| formula | space group | case | functional | calculated lowest direct bandgap [eV] | measured |
|---|---|---|---|---|---|
| ordered In0.8Ga0.2P | Imm2, No. 44 | - | GGA-PBE | 0.471 | In0.8Ga0.2P (alloy, F-43m): band gap = 1.54 eV (single crystal, 300 K, direct, absorption) |
| Al3AsSb2 | P3m1, No. 156 | (11-20) biaxial strain, ε = -1.5% | DFT-LDA | 0.489 | - |
| Zr3Hf2S7Se3 | P3m1, No. 156 | (0001)-plane biaxial strain: +3%, cell clamped out of plane | GGA-PBE | 1.021 | - |
| TiSiO4 | F-43m | at 2 GPa | PBE0 | 6.896 | - |
| Al2LuLaO6 | P-3m1, No. 164 | - | revTPSS | 3.751 | - |
| MoS2 | - | two-dimensional crystal, εyy = +1.6%, other strain components zero, y in-plane and ⊥ shortest lattice vector | GGA-PBE | 1.578 | - |
| vacancy-ordered double perovskite K2TiCl6 | Fm-3m | - | GW (G₀W₀@PBE) | 4.635 | - |
| cinnabar-type HgSe | P3121 | +4.5% biaxial strain in the (10-10) plane, other dimensions held | GGA-PBEsol | 0.858 | unstrained HgSe (F-43m): band gap = 0.0 eV (zero-gap material) |
| SnZnCu2S4 | I-42m, No. 121 | under uniaxial strain of +1.6% in the [001] direction | HSE | 1.186 | - |
| Cs2SnBr3I3 | R3m | -1% biaxial strain in the (11-20) plane | GLLB-SC | 1.523 | unstrained Cs2SnBr3I3 (cubic, Fm-3m): band gap = 1.43 eV |
| α-GeSe | Pnma | -3% uniaxial strain along [001] | GW (G₀W₀@PBEsol) | 0.956 | unstrained GeSe (orthorhombic layered, Pnma): smallest direct gap = 1.21 eV (300 K, photoreflectance) |
| AlSc5N6 | P31m, No. 157 | - | r²SCAN | 1.131 | - |